Computed values

formula, symmetry, case, theory, volume per atom [Å3/atom], observed
Ca₂PI, R3̄m, "(112̄0) biaxial strain, ε = -2.4%", PET-OMat-S+D3(BJ) (machine-learned potential), 27, unstrained Ca2PI (R-3m): volume = 29.75 Å³/atom (diffraction)
RuCoGa₂, P4/mmm, -, DFT (PBE), 13, -
rock salt zirconium nitride, -, -, DFT-LDA, 12, volume = 11.99 Å³/atom (diffraction)
SiGe, P-6m2, -, r2SCAN meta-GGA, 21, -
zinc-blende ZnS, F-43m, -0.8% uniaxial strain along [111], Stillinger-Weber (force field), 20, unstrained ZnS (F-43m): volume = 19.84 Å³/atom (diffraction)
zinc blende aluminum arsenide, -, -3.6% strain applied along the [110] axis, GFN1-xTB (tight binding), 21, unstrained AlAs (F-43m): volume = 22.67 Å³/atom (diffraction)
LiGa₂Ge, Fm3̄m, -, DFT (PBEsol), 17, -
SiC (silicon carbide), P3m1, -2% strain applied along the [11̄00] axis, GFN1-xTB (tight binding), 11, unstrained SiC (R3m): volume = 10.35 Å³/atom (diffraction)
Sr₂Bi, I4/mmm, -, DFT (PBEsol), 38, volume = 36.98 Å³/atom (diffraction)
NaCl-type scandium monoselenide, -, -, DFT (PBEsol), 20, volume = 20.09 Å³/atom (diffraction)
AgCu₂Ge, Fm3̄m, -, DFT-LDA, 14, -
monoclinic zirconia, -, at 3 gigapascals, PET-OMAD-S (machine-learned potential), 11, ZrO2 (P21/c) at ambient pressure: volume = 11.70 Å³/atom (diffraction)